[r2SCAN+rVV10] monoclinic Au2Sb2Sr (space group P21/m): volume = 25.4 Å³ per atom
[r²SCAN] Ba2In3Ga4Al (space group P-4m2): bare intraband plasma frequency ħω_p = 3.93 eV, minimum unscreened plasma energy over polarizations = 2.41 eV, lowest plasmon energy = 11.40 eV, plasmonic quality factor −ε_1/ε_2 at 633 nm = 0.00, absorptance averaged over the solar spectrum in the opaque limit = 38 %, VLT (10 nm film) = 16 %
[r²SCAN] orthorhombic BaO5Ti2 (space group Pnma): r2SCAN band gap before spin-orbit correction = 3.30 eV [lab value: BaO5Ti2 (C2): optical gap = 3.4 eV (roughly, at an unstated temperature, from the optical absorption edge, on a single crystal)]
[r2SCAN+rVV10] C4H20FO4P (space group I41/a): B/G = 2.62, speed of longitudinal sound waves = 4.63 km s⁻¹, transverse speed of sound = 2.33 km s⁻¹, mean acoustic wave velocity = 2.61 km s⁻¹, Debye temperature θ_D = 396 K, κ_min = 1.3 W/m·K
[r²SCAN] Zn3In (space group Cmcm): zinc 3d density of states at the Fermi energy per eV per zinc atom = 0.006, indium 5s density of states at the Fermi energy per eV per indium atom = 0.098, indium 5p density of states at the Fermi energy per eV per indium atom = 0.32
[r²SCAN] tetragonal IrNi3Sn4Sr2 (space group P-4m2) (remark: metallic, and in good metals electrons carry most of the heat): B/G = 2.50, speed of longitudinal sound waves = 4.09 km s⁻¹, transverse speed of sound = 2.09 km s⁻¹, mean acoustic wave velocity = 2.34 km s⁻¹, Debye temperature θ_D = 252 K, κ_min = 0.60 W/m·K
[r²SCAN] orthorhombic As2Pd5Sr (space group Immm): modulus of the arsenic nuclear quadrupole coupling e²Qq/h = 76.6 MHz, highest-frequency As NQR line = 43.6 MHz
[r²SCAN] orthorhombic Al8EuFe2 (space group Pbam): bulk modulus = 91 GPa
[r2SCAN+rVV10] Rb2AgInCl6 (space group R-3): ab-plane effective electron mass = 0.38 m_e, electron effective mass along [001] = 0.35 m_e
[r²SCAN] monoclinic CuHfNaS3 (space group P21/m): mean Na Bader volume = 9.8 Å3, mean Cu Bader volume = 12.2 Å3, mean Hf Bader volume = 12.2 Å3, mean S Bader volume = 28.3 Å3
[r2SCAN+U+rVV10 shifted to the HSE06 gap] orthorhombic Br4F2K2Mo (space group Fmmm): refractive index for 589 nm light polarised parallel to the a-axis = 1.79, real part of the refractive index for E ∥ b at 589 nm = 2.06, refractive index at 589 nm for light polarized along c = 1.97
[r2SCAN+rVV10] tetragonal IrLa5S4 (space group I4/mmm): reflectance at 450 nm = 29 %, reflectance at 550 nm = 26 %, reflectance at 633 nm = 27 %, reflectance at 650 nm = 30 %